Simulation summary

Compound & Symmetry & System & Method & Result & experimental value \\
\hline
FeB-type titanium monosilicide & Pnma & - & DFT (r2SCAN) & shear modulus 106 GPa; modulus of elasticity in tension 259 GPa & Young's modulus 255 GPa (polycrystal, nanoindentation at 50 mN) \\
(01-11)-oriented trigonal ZnCu2 surface & P-3m1 & - & DFT (r2SCAN) & vacuum work function 4.78 eV & - \\
(001)-oriented monoclinic Hf2Te surface & C2/m & - & r2SCAN+rVV10 & vacuum work function 3.43 eV & - \\
soluble anhydrite (calcium sulfate) & P6222 & - & r2SCAN+rVV10 & shear modulus 39 GPa; modulus of elasticity in tension 99 GPa & CaSO4 (anhydrite, Cmcm): shear modulus 29.3 GPa (298 K, Voigt-Reuss-Hill average), Young's modulus 87 GPa \\
YZr3N4 & Cmmm & - & DFT (r2SCAN) & spin polarization P of the electric current (P < 0 for minority spin) 0.00 %; lowest plasma frequency ωp along any direction 6.60 eV; maximum plasma frequency over all directions 6.82 eV; ρ × λ 10.0 10⁻¹⁶ Ω m²; best-axis resistivity scaling figure of merit ρ0 × λ 9.6 10⁻¹⁶ Ω m²; resistivity times electron mean free path along the axis where the product is largest 10.3 10⁻¹⁶ Ω m² & - \\
monoclinic Bi4RbSe7 & C2/m & - & hybrid DFT (HSE06) & calculated energy gap 1.37 eV & - \\
tetragonal GaInCu2Te4 & I-42m & temperature: 300 & DFT (r2SCAN) & largest principal value of the r2SCAN BTE lattice thermal conductivity tensor at room temperature 9.33 W m⁻¹ K⁻¹; Tr(κL)/3 of the isotopically pure material at room temperature (BTE, r2SCAN functional) 8.84 W m⁻¹ K⁻¹; 4-phonon to total scattering rate ratio for heat-carrying modes (phonon BTE, r2SCAN, 300 K) 16.0 %; phonon mean free path at 50% cumulative lattice thermal conductivity at room temperature (BTE, r2SCAN) 147.6 nm; lattice thermal conductivity along the a axis at room temperature from the Boltzmann transport equation with r2SCAN 9.33 W m⁻¹ K⁻¹; κph(300 K) parallel to b from the Peierls–Boltzmann equation at the r²SCAN level 9.33 W m⁻¹ K⁻¹ & - \\
hexagonal Mn2Tm & P63/mmc & - & r2SCAN, with independent particles & k (film, λ = 193 nm) 1.57; film refractive index at 193 nm 1.34; thickness giving an optical density (OD) of 3 at a wavelength of 193 nm 70 nm & - \\
(011)-oriented triclinic ZrHf3O surface & P-1 & - & DFT (r2SCAN) & E_surf 2.16 J/m^2 & - \\
cubic GaCoHf4 & F-43m & - & DFT (r2SCAN) & cell volume per atom 18.9 A^3/atom & - \\
monoclinic BiLa3O6 & P21/c & - & hybrid DFT (HSE06) & calculated lowest direct bandgap 3.74 eV & - \\
monoclinic Be2ZnTe3 & Cc & - & Meep, on r2SCAN+rVV10 with the gap of HSE06 & extinction ratio of the wire grid at 365 nm 0.8 dB; WGP transmission T (λ = 365 nm) 96 % & - \\